Calculated properties

formula  space group  case  theory  remark  result  measured
B1 CdO  -  -  r²SCAN  -  mean atomic volume 13.0 Å³ per atom  volume = 12.94 Å³/atom (diffraction)
Ga4Al2P3Sb2As  Cm  -  MACE-MPA-0 (machine-learned potential)  -  longitudinal acoustic velocity (polycrystalline average) 5.236 km/s; transverse elastic wave velocity in the polycrystal 2.879 km/s; Debye temperature derived from elastic moduli 330.7 K  -
VOCl  Pmmn  sheet, 2 layers  r²SCAN  -  largest single-site spin moment (m_max) 1.874 μ_B  -
InGaS3  Cc  -  r²SCAN  doubtful  direction-averaged hole mass m_h (harmonic mean) 0.886 m_0  -
WVO4  Cmmm  (010) surface plane, 3.4 Å film  PBE  -  N(E) within ~0.2 eV of E_F 0.697 states/eV per atom; electron spin polarization in an energy window around E_F 63.75 %; largest single-site spin moment (m_max) 2.083 μ_B  -
CuCrS2  R3m  (11-20) surface plane, 6.9 Å film  HSEsol  -  largest single-site spin moment (m_max) 3.146 μ_B  -
HfSi5N8  I-4  neutral N self-interstitial (N_i), 28-atom cell, from the pure elements  LDA  doubtful: it includes the strain energy of another functional's geometry  ΔE_f 2.09 eV  -
MoN  P63/mmc  neutral C interstitial defect (C_i), under -1% of biaxial strain in the (0001) plane, 32-atom cell, Mo-rich  PET-MAD-S 1.6 (machine-learned potential)  -  ΔE_f 2.62 eV  -
GaN  -  neutral H interstitial defect (H_i), 36-atom cell, Ga-rich  PBEsol  -  ΔE_f 2.78 eV  -
CuAuSn  I4/mmm  (001) surface plane, 13.0 Å film  PBE  -  N(E) within ~0.2 eV of E_F 0.339 states/eV per atom  -
EuO  Fm-3m  (110) surface, 8.8 Å film  PBEsol  -  net magnetization 3.50 μB per atom  -
Y2ScAlN4  Cm  -  r²SCAN  -  direction-averaged hole mass m_h (harmonic mean) 0.693 m_0  -
ZrTiO4  C2/m  (100) surface plane, 10.1 Å film  revPBE  doubtful: it includes the strain energy of another functional's geometry  surface energy σ 0.94 J/m2  -
NiPO3  C2/m  neutral Ni-on-P antisite, 30-atom cell  LDA  not the ground state; doubtful: the moment doesn't fit the electron count, so bands are partly filled on this k-mesh  theoretical ε(lowest unoccupied) − ε(highest occupied) 0.000 eV  -
SnPtS4  P3m1  Cr substituting for Pt, 1 in 4  rev-vdW-DF2  -  unit-cell edge length a 3.613 angstrom; lattice constant c 11.00 angstrom; average distance from the impurity site to the 6 nearest atoms 2.408 angstrom; relative change in volume per atom -1.728 %  -
AgAl  Pm  neutral Al-on-Ag antisite defect (Al_Ag) (site 3 of 4), 32-atom cell  r²SCAN  -  avg. 1NN radial relaxation around the defect (+ outward, − inward) -0.019 angstrom; maximum change in position of a host atom 0.091 angstrom  -
HfTi3O8  C2/m  neutral Hf-on-Ti antisite defect (Hf_Ti) (site 1 of 2), 36-atom cell  PBEsol  -  avg. 1NN radial relaxation around the defect (+ outward, − inward) 0.082 angstrom; maximum change in position of a host atom 0.130 angstrom  -
Sn2S3Se  Imm2  Al replacing Sn (Al_Sn) (next to 5 S and 1 Se), 12.5% Al  PBE0  doubtful  total magnetization of the cell 0.000 μ_B; largest single-site spin moment (m_max) 0.002 μ_B  -
RbSn2AsBr2  P-6m2  Te replacing Br (Te_Br), 1 in 8  LDA  doubtful: it includes the strain energy of another functional's geometry  ΔE_sub 2.06 eV  -
MgCdHgZnTe4  I-4  -  PBE+D3(BJ)  -  Hill shear modulus 10.46 GPa; E_VRH 28.84 GPa; elastic tensor component C11 48.56 GPa; elastic tensor component C12 36.46 GPa; elastic tensor component C13 34.34 GPa; elastic tensor component C33 47.89 GPa  -
SnSi3  R3m  (11-20) surface plane, 8.1 Å film, hydrogen-capped  PBEsol  -  centre-to-centre vertical distance between the film's highest and lowest atoms other than hydrogen 6.316 angstrom; d_min (non-H atoms only) 2.349 angstrom  -
L10 PtPd  P4/mmm  Pb substituting for Pt, under -0.5% of biaxial strain in the (001) plane, 25% Pb  PBEsol  doubtful  N(E) within ~0.4 eV of E_F 0.953 states/eV per atom  -
CsRbCd2F6  Fm-3m  -  revPBE+D3  -  mean atomic volume 19.1 Å³ per atom  -
Ti4CoAl7  Pmmm  -  PBE  not the ground state  N(E) within ~0.4 eV of E_F 0.667 states/eV per atom; electron spin polarization in an energy window around E_F -9.68 %; largest single-site spin moment (m_max) 1.021 μ_B  -
KTiZrSnO6  Cm  -  PBEsol  -  mean atomic volume 19.8 Å³ per atom  -
Sc2InN3  P-3m1  (10-10) surface plane, 11.2 Å film  PBE  doubtful: it includes the strain energy of another functional's geometry  surface energy σ 2.84 J/m2  -
LaSbTe  P4/nmm  -  r²SCAN  doubtful  N(E) within ~0.2 eV of E_F 0.125 states/eV per atom  -
FeB-type HfSi  -  (001) surface plane, 10.5 Å film  PBE  -  electron work function 4.04 eV  -
AlN  Fm-3m  (110) surface, 7.2 Å film  HSEsol  -  electron affinity 3.42 eV  AlN (P63mc): electron affinity = 1.9 eV
ZrS2  -  neutral S-on-Zr antisite defect (S_Zr) in a sheet, under -0.75% of biaxial strain in its plane, 36-atom cell, S-rich  MACE-MPA-0 (machine-learned potential)  -  ΔE_f 1.82 eV  -
InSb  -  (110) film, about 9 Å thick, with P for the outermost Sb  LDA  -  avg. NN distance r_NN 2.614 angstrom; thickness between the outermost atoms 6.669 angstrom; first-neighbor distance from a substitutional site to the film's host atoms 2.529 angstrom  -
Pb5Se4Te  C2/m  -  PBEsol  -  unit-cell edge length a 14.46 angstrom; b 4.364 angstrom; lattice constant c 10.69 angstrom; crystal density 8.367 g/cm³; avg. NN distance r_NN 3.055 angstrom; conventional unit cell angle β 119.5 degrees  -